DFT results

Formula & Symmetry & System & Theory & Remark & Result & experiment \\
\hline
Lu$_{4}$Pt$_{3}$Si & Pmn2$_{1}$, #31 & - & r2SCAN & - & average volume per atom 21 Å³/atom & - \\
TlCuHfSe$_{3}$ & Cmcm, #63 & - & r2SCAN & - & static ε$_{r}$ 45 & - \\
BC$_{2}$N & P222$_{1}$, #17 & - & r²SCAN+D4 & - & m$_{e}$* 0.42 m₀ & - \\
HgCdAsBr & I2$_{1}$2$_{1}$2$_{1}$, #24 & - & r2SCAN & - & magnetic moment per atom 0.0 μ_B/atom & - \\
Au$_{3}$Si & Pnma, #62 & - & r2SCAN & - & calculated density 14.65 g cm⁻³; decomposition energy (negative if stable) 97 meV atom⁻¹; energy of cohesion 3.66 eV atom⁻¹; total DOS at the Fermi energy 0.29 per eV per atom & - \\
Lu$_{2}$RhSn$_{6}$ & Cmmm, #65 & - & r2SCAN & - & average volume per atom 24 Å³/atom & - \\
PdTeS & Pca2$_{1}$, #29 & - & HSE06 & - & calculated band-gap energy 0.9 eV & - \\
InBH4 & F-43m & - & r²SCAN+rVV10 & - & magnetic moment per atom 0.0 μ_B/atom & - \\
Si$_{35}$BC$_{35}$N & P31m, #157 & - & r2SCAN & - & magnetic moment per atom 0.0 μ_B/atom & - \\
Ga$_{2}$OF$_{2}$ & C2/c, #15 & - & r²SCAN+rVV10 & - & highest Γ-point phonon frequency without LO–TO splitting 883 1/cm; frequency of the most intense Raman mode in the 120–400 cm⁻¹ range 245 1/cm; scattering efficiency S of the strongest band at Raman shifts from 120 to 400 cm⁻¹ 111.5 10⁻⁹ per cm and steradian; total Raman dS/dΩ (non-LO modes, 120–400 cm⁻¹) 299.9 10⁻⁹ per cm and steradian; fraction of the full spectrum's integrated Raman intensity due to the strongest line from 120 to 400 cm⁻¹ 21 % & - \\
BaPb2S3 & P-3m1 & - & G0W0 with spin-orbit coupling & - & calculated band-gap energy 1.6 eV & - \\
body-centered cubic zirconium & - & - & r2SCAN & - & average volume per atom 23 Å³/atom & volume = 23.72 Å³/atom (diffraction) \\
Li$_{2}$PoF$_{6}$ & P-31m, #162 & - & r2SCAN & - & calculated band-gap energy 5.5 eV & - \\
manganese monosilicide & P4/mmm, #123 & - & r2SCAN & - & average volume per atom 11 Å³/atom & MnSi (P213): volume = 11.82 Å³/atom (diffraction) \\
KCu$_{2}$S$_{2}$ & Pnnm, #58 & - & rev-vdW-DF2 & - & calculated density 3.86 g cm⁻³; decomposition energy (negative if stable) 24 meV atom⁻¹; total DOS at the Fermi energy 0.57 per eV per atom & - \\
garnet-type Ca$_{3}$Zn$_{3}$Te$_{2}$O$_{12}$ & - & temperature: 300, mass of: Te, mass: 88.9 & Boltzmann equation in r²SCAN, with Te's mass set to 88.9 & - & mean phonon Γ/ω at 300 K (r2SCAN BTE, atomic mass of one species altered) 2.1 %; four-phonon scattering fraction for heat-carrying modes at 300 K from the Boltzmann transport equation with r2SCAN and an altered atomic mass for one element 4 % & - \\
Si4BC5 & I-4 & - & r2SCAN & - & average volume per atom 10 Å³/atom & - \\
orthorhombic rubidium perchlorate & - & - & r2SCAN & - & calculated density 3.07 g cm⁻³; decomposition energy (negative if stable) 18 meV atom⁻¹; energy of cohesion 2.98 eV atom⁻¹ & density = 3.014 g/cm³ (orthorhombic, single crystal) \\
Hg$_{2}$GeSe$_{4}$ & I-4, #82 & - & r2SCAN & - & m$_{e}$* 0.11 m₀ & - \\
LiBe$_{2}$P$_{2}$ & P-3m1, #164 & - & anisotropic Eliashberg theory in PBEsol & - & superconducting transition temperature from anisotropic Eliashberg theory 4.5 K & - \\
sodium hexafluorohafnate & P-3m1, #164 & - & HSE06 & - & calculated band-gap energy 8.6 eV & - \\
PtGeP & P2$_{1}$/c, #14 & - & r2SCAN & - & magnetic moment per atom 0.0 μ_B/atom & - \\
GePSeS$_{2}$ & P2$_{1}$/c, #14 & - & r2SCAN & - & optical dielectric constant 7.21 & - \\
ScOBr & Pmmn & - & r²SCAN+rVV10 & without LO-TO splitting & highest Γ-point phonon frequency 583 1/cm & - \\